titanium tungsten oxide (TiWO5) (Pmm2); SevenNet-0 (machine-learned potential); volume per atom 13.6 Å³ per atom
ordered Mg0.25Zn0.75O (Cm); PBEsol; volume per atom 11.8 Å³ per atom
ordered CdS0.5Se0.5 (P3m1), P3m1-ordered, unlike-pair fraction 33%; MACE-MPA-0 (machine-learned potential); volume per atom 28.2 Å³ per atom
ordered Ge0.375Si0.625 (P3m1), -2% isotropic strain within the (0001) plane; GFN1-xTB (tight binding); volume per atom 22.1 Å³ per atom
cadmium tin oxide (CdSnO3) (C2/m); PBE; volume per atom 14.1 Å³ per atom
ordered Mg1.5Cd1.5Sb2 (P-42m), at 3 gigapascals; PBE+D4; volume per atom 27.7 Å³ per atom
K3SbS4 (I-43m); MACE-MPA-0 (machine-learned potential); volume per atom 31.0 Å³ per atom [measured: K3SbS4 (Cmc21): volume 29.12 Å³/atom (diffraction)]
GaInPAs (P3m1), +1% isotropic strain within the (0001) plane; PBE; volume per atom 25.5 Å³ per atom
lithium niobium oxide (LiNbO3) (R-3c), at 12 gigapascals; PBEsol; volume per atom 9.9 Å³ per atom [measured: LiNbO3 (R-3c) at ambient pressure: volume 10.29 Å³/atom (diffraction)]
TiMoTe4 (P21/m), +3% biaxial strain in the (001) plane; LDA; volume per atom 25.8 Å³ per atom
TaScSb2Cl2 (P2/m); r²SCAN+D3(BJ); volume per atom 24.0 Å³ per atom
In2GaAl2P5 (Cm), +1.5% biaxial strain in the (100) plane; MACE-MPA-0 (machine-learned potential); volume per atom 23.4 Å³ per atom
SiPbN2F2 (Cmmm), at 5 gigapascals; PBEsol; volume per atom 11.3 Å³ per atom
YAg3B (Pm-3m); PBEsol; volume per atom 17.3 Å³ per atom
CoNiSi4 (P4/mmm), +0.75% uniaxial strain along [100]; SevenNet-0 (machine-learned potential); volume per atom 13.1 Å³ per atom
lanthanum iron silicide (LaFe9Si4) (I4/mcm); PBE; volume per atom 12.7 Å³ per atom
Ta5C3Si2 (C2/m), at 3 gigapascals; r2SCAN; volume per atom 13.0 Å³ per atom
MnP-type IrSi; PBEsol; volume per atom 14.1 Å³ per atom [measured: volume 13.99 Å³/atom (diffraction)]
intermetallic CuAl2 (I4/mmm), +1.2% isotropic strain within the (001) plane; MACE-MPA-0 (machine-learned potential); volume per atom 14.8 Å³ per atom [measured: unstrained CuAl2 (I4/mcm): volume 14.96 Å³/atom (diffraction)]
WC-type NbN; TPSS; volume per atom 10.9 Å³ per atom [measured: volume 10.44 Å³/atom (diffraction)]
gold bismuth bromide (AuBiBr4) (Cmmm); PET-MAD-S 1.6+D3(BJ) (machine-learned potential); volume per atom 33.1 Å³ per atom
L10 FeNi; WC; volume per atom 10.9 Å³ per atom [measured: volume 11.49 Å³/atom (diffraction)]
intermetallic W2Rh3Co3 (Amm2), uniaxial strain ∥ [001]: +2%; PBEsol; volume per atom 12.8 Å³ per atom
hcp Cu; rSCAN; volume per atom 11.5 Å³ per atom [measured: Cu (Fm-3m): volume 11.81 Å³/atom (diffraction)]
W2ZrC3 (P-3m1); PET-MAD-S 1.6 (machine-learned potential); volume per atom 11.1 Å³ per atom
ordered In0.75Ga0.25S (I-42m); MACE-MPA-0 (machine-learned potential); volume per atom 26.1 Å³ per atom
calcium titanium oxide (CaTiO3) (Amm2); SCAN; volume per atom 11.6 Å³ per atom [measured: CaTiO3 (Pnma): volume 11.17 Å³/atom (298 K, diffraction)]
Pb3HfNb2O9 (Cmmm), -1% biaxial strain in the (100) plane; LDA; volume per atom 13.0 Å³ per atom
Ta4CBr (P4mm); vdW-DF-cx; volume per atom 16.9 Å³ per atom
InGaO2 (P-6m2); PBE+D3(BJ); volume per atom 15.2 Å³ per atom
TiLuO3Cl (C2/m); PET-MAD-S 1.6 (machine-learned potential); volume per atom 14.5 Å³ per atom
BiScCaTe2Se2 (P2/m); PBEsol; volume per atom 29.2 Å³ per atom